Calculated properties

vdW-DF2 predicts that NaSbO3 [P4/mbm] has a CBM effective mass of 0.36 mₑ.
PBE+U predicts that GdNdNi12P7 [P-6] has an enthalpy of formation of -0.76 eV/atom.
MACE-MPA-0 (machine-learned potential) gives orthorhombic TiFeBiPbO6 [Imm2] ((100)-plane biaxial strain: -1.5%) a strain energy per atom of 3.405 meV per atom and an average in-plane normal stress (+ tensile, − compressive) of -2.562 GPa.
LDA gives a two-dimensional structure of Pt3TeS2Se3 (ε_biax = +2% in plane) an ionization potential (IP) of 5.84 eV.
WC predicts that quartz (silica) [P3221] has an energy per atom referenced to the P41212 structure of 3.61 meV per atom.
PET-OMat-S (machine-learned potential) gives tetragonal BiMgYSb [P4/nmm] (remark: without LO-TO splitting) a highest Γ-point phonon frequency of 229 1/cm.
PBE predicts that NbCu [P63/mmc] (remark: doubtful: it includes the strain energy of another functional's geometry) has an enthalpy of formation of 0.60 eV/atom.
SCAN predicts that Fe2Co [R32] (-1.5% biaxial strain in the (0001) plane) has a theoretical band gap Eg of 0.00 eV.
HSE06@PBE predicts that CdSnCl4 [C2/m] has a theoretical band gap Eg of 3.77 eV.
PBEsol gives hcp Pd [P63/mmc] (+1% biaxial strain in the (10-10) plane) (remark: without LO-TO splitting) a highest Γ-point phonon frequency of 215 1/cm.
PET-OMat-S+D3(BJ) (machine-learned potential) gives tetragonal ZnPbCs2Br6 [I4/m] an enthalpy of formation of -1.51 eV/atom.
PBE predicts that monoclinic ordered AlP0.875Sb0.125 [Cm] has a harmonic average of the effective mass of holes over crystal directions of 0.329 mₑ.
GLLB-SC predicts that monoclinic ordered Sc0.25Al0.75N [Cm] ((100)-plane biaxial strain: +1%) has a harmonic average of the effective mass of holes over crystal directions of 2.546 mₑ.
PBEsol gives cubic sodium hexafluorophosphate (NaPF6) [Fm-3m] a CBM effective mass of 0.67 mₑ.
r2SCAN+rVV10 predicts that rhombohedral BiMg2Br [R3m] has a theoretical band gap Eg of 0.00 eV.
PET-OMAD-S (machine-learned potential) predicts that B2AsN [P-4m2] has an enthalpy of formation of 0.00 eV/atom.
SCAN gives murdochite-type MnNi6O8 [Fm-3m] (remark: not the ground state) a largest on-site spin moment of 2.749 Bohr magnetons.
PBEsol predicts that tetragonal NbHfC2 [P4/mmm] has a length of lattice vector a of 3.201 Å, a unit-cell parameter c of 4.516 Å, a ρ of 10.60 g/cm³, an average nearest-neighbor distance of 2.258 Å, a distance from hafnium to the closest atom in its first coordination shell of 2.258 Å and a longest Hf bond length in the first coordination shell of 2.263 Å.
As measured, Ag2PdO2 (Immm) at ambient pressure has a volume of 13.56 Å³/atom (diffraction). PET-OMat-S (machine-learned potential) gives Ag2PdO2 [Immm] (at 8 GPa) a cell volume per atom of 13.1 Å³ per atom.
LDA predicts that rhombohedral cadmium chloride (CdCl2) [R-3m] has a CBM effective mass of 0.35 mₑ.
LDA gives SbFeO3 [R3m] (+4.5% uniaxial strain along [1-100]) a net magnetic moment μ of 0.50 μB/atom.
LAK gives Cd4SSeTe2 [P3m1] (P3m1 order with 30% unlike pairs) a harmonic average of the effective mass of holes over crystal directions of 0.316 mₑ.
PBEsol predicts that tetragonal Ti2CaSrO6 [I-42m] ((001)-plane biaxial strain: -1.6%) (remark: doubtful) has a harmonic average of the effective mass of holes over crystal directions of 1.039 mₑ.
r2SCAN predicts that tetragonal Mo3Nb3C4 [P4mm] has a DOS within ~0.2 eV of EF of 0.459 states/eV per atom.
HSE06 gives trigonal Al3B3N5As [P3m1] (with the lattice vectors of Al3B3N5P) (remark: doubtful: the cells may differ in a second way, such as a distortion that only some of them made, so their differences needn't come from the stated change) a theoretical band gap Eg of 0.00 eV.
Experiment gives NaO (P-62m) a volume of 12.40 Å³/atom (diffraction). MACE-MPA-0 (machine-learned potential) gives NaO [P42/mmc] a cell volume per atom of 17.2 Å³ per atom.
PBEsol predicts that tetragonal Ga3As2Sb [I-4m2] (remark: doubtful) has a GH of 35.13 GPa, an isotropic Young's modulus in the Voigt–Reuss–Hill (VRH) scheme of 87.94 GPa, an elastic tensor component C11 of 111.9 GPa, an elastic tensor component C12 of 25.51 GPa, an elastic tensor component C13 of 41.07 GPa and an elastic tensor component C33 of 92.22 GPa.
HSE06@PBE gives rhombohedral Hf5SiN8 [R-3m] a theoretical direct band gap of 2.407 eV.
PBE+D3 gives rhombohedral dicalcium nitride (Ca2N) [R-3m] a DOS within ~0.2 eV of EF of 0.305 states/eV per atom and a mean Fermi speed of 4.561 10⁵ m/s.
In the lab, WO3 (P21/c) shows a smallest direct gap of 3.5 eV (direct optical gap, photoelectrochemical). B3PW91 gives tetragonal tungsten trioxide (WO3) [P4/nmm] a theoretical direct band gap of 1.940 eV.
As measured, unstrained Li3Sb (β, Fm-3m) has a density of 3.34 g/cm³ (X-ray density). As measured, unstrained Li3Sb (β, cubic, Fm-3m) has a = 6.56 Å. PBE gives Li3Sb [Fm-3m] (-1.2% biaxial strain in the (111) plane) a length of lattice vector a of 6.499 Å, a ρ of 3.450 g/cm³, an average nearest-neighbor distance of 2.806 Å, a distance from lithium to the closest atom in its first coordination shell of 2.806 Å, a longest Li bond length in the first coordination shell of 2.839 Å and a strain component in the direction normal to (111) of 0.029 %.
HSE06@PBE predicts that rutile-type CaBr2 [P42/mnm] has a theoretical band gap Eg of 5.69 eV.